We ran G0W0 with spin-orbit coupling on orthorhombic N2SiZn (space group Pna2_1) and found that its theoretical bandgap energy is 5.23 eV.

When monoclinic Bi2O6S (space group C2/c) is calculated with HSE06 hybrid DFT, the theoretical bandgap energy is 4.04 eV.

Experimentally, MoO5Pb2 (C2/m) has a band gap of 4.25 eV (single crystal, optical absorption edge). We ran G0W0 with spin-orbit coupling on lanarkite-type MoO5Pb2 and found that its theoretical bandgap energy is 4.52 eV.

When orthorhombic AlAs3Ca3 (space group Pnma) is calculated with HSE06 hybrid DFT, the theoretical bandgap energy is 1.35 eV.

We ran HSE06 hybrid DFT on monoclinic Ca6OS5 (space group C2/m) and found that its theoretical bandgap energy is 3.47 eV.

We ran HSE06 hybrid DFT on trigonal Ba3FeO9Ta2 (space group P-3m1) and found that its theoretical bandgap energy is 2.27 eV.

When YBiO4 (space group P2/c) is calculated with DD-r²SCANH with spin-orbit coupling, the theoretical bandgap energy is 2.61 eV.

When ZnTiN2 (space group Pna21) is calculated with HSE06 hybrid DFT, the theoretical bandgap energy is 3.60 eV.

We ran HSE06 hybrid DFT on cubic BiLa3O6 (space group I2_13) and found that its theoretical bandgap energy is 3.80 eV.

When cubic Al3Hf3N (space group Fd-3m) is calculated with HSE06 hybrid DFT, the theoretical bandgap energy is 0.00 eV.

When orthorhombic BaCa2N4U (space group Fmm2) is calculated with r2SCAN meta-GGA, the theoretical bandgap energy is 1.19 eV.

When hexagonal N2WZn (space group P6_3mc) is calculated with r²SCANh, the theoretical bandgap energy is 0.44 eV.

Experiment gives SiTe (amorphous) an optical gap of 1.24 eV (mobility edge to mobility edge transition, pump-probe reflectivity). We ran GW (G0W0 from HSE06) on SiTe (space group R3m) (start: HSE06) and found that its theoretical bandgap energy is 0.17 eV.

We ran DD-r²SCANH with spin-orbit coupling on Ca3In2O6 (space group Pmc21) and found that its theoretical bandgap energy is 4.98 eV.

Experiment gives RuGe (P213) a band gap of 0.15 eV (B20 cubic, ceramic, electrical resistivity). When B20 RuGe (space group P213) is calculated with HSE06 hybrid DFT, the theoretical bandgap energy is 0.61 eV.

We ran r2SCAN meta-GGA on orthorhombic HN2Zr6 (space group Pnnm) and found that its theoretical bandgap energy is 0.00 eV.

When monoclinic BiLi5S4 (space group P2/m) is calculated with HSE06 hybrid DFT, the theoretical bandgap energy is 2.85 eV.

When monoclinic PbTe4Y2 (space group C2/m) is calculated with HSE06 hybrid DFT, the theoretical bandgap energy is 1.24 eV.

When rhombohedral N2SrTh (space group R-3m) is calculated with r²SCANh, the theoretical bandgap energy is 1.84 eV.

We ran HSE06 hybrid DFT on monoclinic Ca2S5Sb2 (space group P2_1/c) and found that its theoretical bandgap energy is 2.14 eV.

When trigonal AlGeTe3 (space group P-31m) is calculated with DD-RSH-CAM with spin-orbit coupling, the theoretical bandgap energy is 1.43 eV.

When trigonal Mg3SSe2 (space group P-3m1) is calculated with r2SCAN meta-GGA, the theoretical bandgap energy is 2.57 eV.

When PbTeO3 (space group P41) is calculated with HSE06 hybrid DFT, the theoretical bandgap energy is 3.73 eV.

As measured, Cu2SiTe4Zn (stannite, I-42m) has a band gap of 1.47 eV (300 K, direct). When kesterite-type Cu2SiTe4Zn is calculated with HSE06+D3, the theoretical bandgap energy is 1.46 eV.

We ran TASK on tetragonal AgAsIn2Se2 (space group I-4m2) and found that its theoretical bandgap energy is 0.69 eV.

When tetragonal ordered Sr0.8Ca0.2O (space group I4/m) is calculated with HSE06 hybrid DFT, the theoretical bandgap energy is 4.88 eV.

We ran HSE06 hybrid DFT on orthorhombic AsO5Sb (space group P2_12_12_1) and found that its theoretical bandgap energy is 3.97 eV.

We ran r2SCAN meta-GGA on Ti6SiN4 (space group Cmcm) and found that its theoretical bandgap energy is 0.00 eV.

We ran HSE06 hybrid DFT on trigonal In4O9Sc2 (space group P-3c1) and found that its theoretical bandgap energy is 4.01 eV.

When ZnBeTe2 (space group I-42d) is calculated with HSE06+D3, the theoretical bandgap energy is 2.68 eV.

In the lab, AlCuSe2 (I-42d) shows a band gap of 2.65 eV (chalcopyrite, 110 K, direct). When chalcopyrite AlCuSe2 is calculated with B3LYP, the theoretical bandgap energy is 2.43 eV.

In experiments on BiClO2Sr (Cmcm), the band gap is 3.5 eV (powder). When orthorhombic BiClO2Sr (space group Cmcm) is calculated with rev-vdW-DF2, the theoretical bandgap energy is 3.32 eV.